Crystal, Space group, Case, Functional, Remark, Result, expt.
Cr1 P8 Ta1, "C2, no. 5", -, PBEsol, -, V/N 15.8 Å³ per atom, -
A15 Nb₃Pb, "Pm-3n, no. 223", -, r2SCAN, "doubtful: the average over energy may be far from the value at the Fermi level itself, and can even change the other way", density of states within about 0.2 eV of the Fermi energy 1.288 states/eV per atom, -
Cd1 Te2 Zn1, "R3m, no. 160", -, PBEsol, without LO-TO splitting, highest optical phonon frequency at Γ 175 cm⁻¹, -
rocksalt gallium mononitride, "Fm-3m, no. 225", -, r2SCAN, -, E_f -0.21 eV/atom, "GaN (P63mc): formation enthalpy -37.7 kcal/mol (standard heat of formation extracted from N2 equilibrium pressure curve, equilibrium N2 pressure)"
S2 Se1 Sn4 Te1, "C2/m, no. 12", under biaxial strain of +1% in the (100) plane, r2SCAN, -, distance from Te to its farthest first-shell neighbor 3.139 angstrom; lattice strain Δd/d0 of the (100) planes -1.083 %, -
Mo4 S1 Se7, -, "2D form, biaxial in-plane strain ε = -1%", HSE06@PBE, doubtful, valence band maximum below the vacuum level 5.34 eV, -
Cu2 Hf1 Sc1, "P4/mmm, no. 123", -, PBEsol, -, a 3.195 angstrom; unit-cell edge length c 6.459 angstrom; ρ 8.827 g/cm^3; average nearest-neighbour interatomic distance 2.760 angstrom; shortest Cu–X distance (X in the first shell) 2.742 angstrom; distance from Cu to its farthest first-shell neighbor 3.351 angstrom, -
CdMn2Te3, P3m1, -, MACE-MPA-0 (machine-learned potential), -, E_f -0.19 eV/atom, -
Mg3MnTe4, P-4m2, +2.25% biaxial strain in the (001) plane, LDA, -, maximum local spin moment 4.299 μB, -
sphalerite-type cadmium(II) telluride, -, -, PBE+D3(BJ), -, V/N 35.0 Å³ per atom, volume 34.01 Å³/atom (diffraction)
Hf1 Se8 Ta1 Zr2, "C2/m, no. 12", +1.2% [001]/[010] shear strain, rev-vdW-DF2, doubtful, density of states within about 0.4 eV of the Fermi energy 0.280 states/eV per atom, -
TiIrCo2, P4/mmm, -1% biaxial strain in the (110) plane, r2SCAN, -, a 3.655 angstrom; unit-cell edge length c 3.627 angstrom; ρ 12.27 g/cm^3; average nearest-neighbour interatomic distance 2.563 angstrom; shortest Co–X distance (X in the first shell) 2.563 angstrom; distance from Co to its farthest first-shell neighbor 2.606 angstrom, -
B1 N2 Sc1, "C2/m, no. 12", -, rev-vdW-DF2, -, E_f -1.26 eV/atom, -
ZnCl2, P42/mnm, -, MACE-MPA-0 (machine-learned potential), -, V/N 22.9 Å³ per atom, ZnCl2 (P21/c): volume 25.10 Å³/atom (diffraction)
Al1 In1 O3, "R-3c, no. 167", keeping the ScInO₃ lattice, r2SCAN, -, orientationally averaged effective hole mass (harmonic average) 0.652 m0, -
MnSe (manganese monoselenide), "R-3m, no. 166", under an applied pressure of 4 GPa, LAK, -, maximum local spin moment 4.326 μB, -
hexagonal lithium iodide, -, "(0001) in-plane biaxial strain of -2.25%, no out-of-plane cell relaxation", PET-MAD-S 1.6 (machine-learned potential), -, strain energy per atom 3.206 meV/atom; mean in-plane stress (negative in compression) -0.739 GPa, -
Al1 B2 N3, "Cmc2₁, no. 36", under biaxial strain of -1.6% in the (010) plane, MACE-MPA-0 (machine-learned potential), -, strain energy per atom 6.714 meV/atom; mean in-plane stress (negative in compression) -9.256 GPa, -
TaVO5, Pm, -, PBE, -, E_f -2.51 eV/atom, -
rocksalt titanium(III) nitride, "Fm-3m, no. 225", -, PBE, -, elastic stiffness constant C44 163.0 GPa; Poisson's ratio (Voigt–Reuss–Hill average) 0.227; polycrystalline longitudinal elastic wave velocity vl 9.941 km s⁻¹; transverse sound velocity vt of the polycrystalline aggregate 5.906 km s⁻¹; elastic-constant Debye temperature TD 915.6 K, "C44 170 GPa (cubic), Poisson's ratio 0.25, longitudinal speed of sound 9.4 km/s (Brillouin scattering), transverse speed of sound 5.72 km/s (Brillouin scattering), Debye temperature 636 K (B1, calorimetric, computed per mole of metal atoms only, low-temperature specific heat)"
Ga1 In3 O6, "R3, no. 146", under biaxial strain of -3% in the (0001) plane, PBE, -, lattice strain Δd/d0 of the (0001) planes 2.912 %, -
Cd1 Cs1 Se3 Y1, "Cmcm, no. 63", +3.6% [010]/[001] shear strain, r2SCAN, -, calculated bandgap 2.69 eV, "Cd1 Cs1 Se3 Y1 (Cmcm): optical gap 2.54 eV (for light along the 11.1 Å axis, at an unstated temperature, by optical absorption, on a single crystal)"
Ge2 O6 Sn1 Zr1, "R3m, no. 160", under an applied pressure of 6 GPa, PBEsol, -, V/N 13.3 Å³ per atom, -
K2 Nb1 O6 Ta1, "P4/mmm, no. 123", under biaxial strain of +2% in the (001) plane, PET-OMat-S (machine-learned potential), -, V/N 13.6 Å³ per atom, -